Computed values

compound & space group & case & experiment & functional & remark & result \\
\hline
rhombohedral perovskite LaAlO$_3$ & - & +1% biaxial strain in the (10-10) plane & unstrained LaAlO3 (perovskite, R-3c): band gap 5.6 eV & HSE06 & - & computed E$_g$^dir 5.355 eV; strain energy 1.566 meV/atom; average in-plane stress (tensile positive) 3.147 GPa \\
Ge4STe3 & R3m & - & - & HSE06 & doubtful & computed E$_g$^dir 0.305 eV \\
MgPb$_3$Se$_2$Te$_2$ & R3m & - & - & r2SCAN & - & computed E$_g$^dir 1.036 eV \\
ilmenite ZnSnO$_3$ & - & at 10 GPa & ZnSnO3 (R-3) at ambient pressure: band gap 3.7 eV (powder, optical absorption) & LDA & - & computed E$_g$^dir 1.850 eV \\
C26H10N4S4 & P-1 & - & - & HSE06+D3(BJ) & - & computed E$_g$^dir 0.923 eV \\
Mg$_2$Be$_2$Zn$_3$S$_7$ (magnesium beryllium zinc sulfide) & Cm & - & - & GW (G0W0@r2SCAN) & - & computed E$_g$^dir 4.553 eV \\
In$_2$Ga$_3$AlAs$_6$ (indium gallium aluminum arsenide) & C222 & - & - & HSE06 & - & computed E$_g$^dir 1.121 eV \\
KNaSr$_2$Cl$_6$ (potassium sodium strontium chloride) & R3 & -0.8% biaxial strain in the (10-10) plane & - & HSE06 & - & computed E$_g$^dir 6.667 eV; strain energy 0.500 meV/atom; average in-plane stress (tensile positive) -0.228 GPa \\
WMoS$_2$Se$_2$ & P$\bar{6}$m2 & - & WMoS2Se2 (alloy, P63/mmc): optical gap 1.74 eV (nanostructure, UV-Vis absorbance) & r2SCAN+rVV10 & - & computed E$_g$^dir 0.683 eV \\
P$_3$AsS$_6$ & P2$_1$/m & on the lattice of Sb3AsS6 & - & HSE06+D3(BJ) & - & computed E$_g$^dir 0.795 eV \\
Cd$_3$Pb$_2$Se$_4$Te & R3m & - & - & HSE06 & - & computed E$_g$^dir 0.981 eV; m$_h$* (harmonic average over directions) 0.352 m0 \\
PbHfS$_3$ (lead hafnium sulfide) & R$\bar{3}$ & +1.5% shear strain between [11-20] and [0001] & - & HSE06 & - & computed E$_g$^dir 2.480 eV; strain energy 0.376 meV/atom; τ$_{shear}$ 0.316 GPa \\
chalcopyrite CdGeP$_2$ & I$\bar{4}$2d & - & band gap 1.8 eV & optB88-vdW & - & computed E$_g$^dir 0.408 eV \\
Se$_2$S & C2 & - & - & BLYP+D3 & - & computed E$_g$^dir 0.957 eV \\
C$_{22}$H$_{12}$N$_2$O$_2$S & P$\bar{1}$ & - & - & HSE06+D3(BJ) & - & computed E$_g$^dir 1.559 eV \\
Pb$_2$SiO$_4$ & Pnma & at 7.5 GPa & - & DD-RSH-CAM & - & computed E$_g$^dir 4.825 eV \\
SrBi$_2$O$_6$ (strontium bismuth oxide) & P$\bar{3}$1m & at 7.5 GPa & - & r2SCAN & - & computed E$_g$^dir 2.107 eV \\
Na2Rb2TeSe & Imma & - & - & r2SCANh & - & computed E$_g$^dir 3.013 eV \\
Ag$_2$CaCl$_4$ (silver calcium chloride) & C2/m & on the lattice of Ag2CaBr4 & - & MGGAC & - & computed E$_g$^dir 3.158 eV \\
InAl$_6$P$_7$ (indium aluminum phosphide) & R3m & +2% uniaxial strain along [11-20] & - & HSE06 & - & computed E$_g$^dir 2.704 eV; strain energy 3.284 meV/atom; σ$_{uniaxial}$ (tensile > 0) 2.487 GPa \\
PbB$_2$SnO$_6$ & R$\bar{3}$ & - & - & LDA & - & computed E$_g$^dir 3.830 eV \\
Ca4Zn2N2AsP & Pm & - & - & PBEsol & - & computed E$_g$^dir 1.086 eV \\
Ag$_2$TeCl$_6$ & R$\bar{3}$ & +1% biaxial strain in the (11-20) plane, other dimensions held & - & HSE06+D3(BJ) & - & computed E$_g$^dir 3.582 eV \\
Cs$_3$K$_2$AgSb$_2$ (cesium potassium silver antimonide) & R$\bar{3}$m & - & - & evGW0@PBEsol & - & computed E$_g$^dir 2.159 eV \\
C$_4$Br$_4$S$_3$ & P$\bar{1}$ & on the lattice of C4Cl4S3 & - & DD-RSH-CAM & - & computed E$_g$^dir 2.600 eV \\
CdZrO$_3$ (cadmium zirconium oxide) & Pnma & on the lattice of CaZrO3 & - & B3PW91 & - & computed E$_g$^dir 4.366 eV \\
BaSiTe$_3$ & C2/m & - & - & HSE06 & - & computed E$_g$^dir 1.683 eV; m$_h$* (harmonic average over directions) 0.476 m0 \\
Pb$_2$GeO$_4$ & P2$_1$/c & - & - & B1WC & - & computed E$_g$^dir 3.861 eV \\
In$_2$HfBr$_2$I$_4$ & C2/m & +3% biaxial strain in the (100) plane & - & LAK & - & computed E$_g$^dir 2.583 eV \\
LaSeH & P$\bar{6}$m2 & - & - & evGW0@PBEsol & - & computed E$_g$^dir 3.661 eV \\
MgPb$_4$SSe$_4$ & I4/m & -0.5% biaxial strain in the (001) plane & - & HSE06 & doubtful: the k-points may have missed a band edge, or a crossing of bands & computed E$_g$^dir 1.491 eV \\
Cd$_2$ZnS$_2$Te & P3m1 & +1.5% uniaxial strain along [1-100] & - & HSE12s & - & computed E$_g$^dir 0.536 eV \\